Computed values

Crystal, Space group, Method, Result, experimental value
monoclinic Al13Fe4, -, RPBE, a-axis lattice constant 15.536 Å; lattice parameter b 8.087 Å; c-axis length 12.513 Å; unit-cell angle β 107.69 degrees, "a = 15.495, b = 8.084, c = 12.491 Å (monoclinic, powder XRD, on the paper's own axes)"
spinel CdCr2S4, Fd-3m, HSE06, a-axis lattice constant 10.283 Å, a = 10.21 Å (spinel)
gaspéite (NiCO3), -, GGA-PBEsol, a-axis lattice constant 4.574 Å; c-axis length 14.508 Å, "a = 4.598, c = 14.723 Å (calcite type, 299 K, X-ray diffraction)"
jeppeite (Ti6K2O13), -, optB88-vdW, a-axis lattice constant 15.632 Å; lattice parameter b 3.800 Å; c-axis length 9.184 Å; unit-cell angle β 99.74 degrees, -
orthorhombic CaBr2, -, BLYP, a-axis lattice constant 6.954 Å; lattice parameter b 7.002 Å; c-axis length 4.447 Å, "a = 6.584, b = 6.871, c = 4.342 Å (diffraction, on the paper's own axes)"
Ga2BaSi2O8, C2/c, RPBE, a-axis lattice constant 13.797 Å; lattice parameter b 13.537 Å; c-axis length 8.930 Å; unit-cell angle β 100.69 degrees, -
OsNaO3, Pnma, HSE06+D3, a-axis lattice constant 5.332 Å; lattice parameter b 7.503 Å; c-axis length 5.273 Å, "a = 5.384, b = 7.58, c = 5.328 Å (synchrotron powder XRD, on the paper's own axes)"
tetragonal Pb2CsBr5, -, rVV10, a-axis lattice constant 8.573 Å; c-axis length 14.849 Å, "a = 8.476, c = 15.197 Å (powder XRD)"